Mg2TiO4 (P4122) / DFT-r2SCAN / bulk modulus K 160 GPa [measured: Mg2TiO4 (cubic inverse spinel, Fd-3m): bulk modulus = 152 GPa (ultrasonic measurements)]
Ac2Zn6Si3 (P-62m, hexagonal) / DFT-r2SCAN / Ac-site Vzz -5.14 ×10²¹ V/m² / asymmetry parameter of the electric field gradient at Ac 0.00 / Si-site Vzz 1.82 ×10²¹ V/m² / asymmetry parameter of the electric field gradient at Si 0.04
tetragonal Sr8Fe8O23 / r2SCAN+U / average Sr Bader charge 1.63 e / average Fe Bader charge 1.93 e / average O Bader charge -1.24 e
Li2LaLuPd2Sn2 (P-4m2, tetragonal) / DFT-HSE06 / calculated smallest direct gap 0.42 eV / calculated band gap including spin-orbit coupling 0.06 eV / calculated direct band gap with SOC 0.40 eV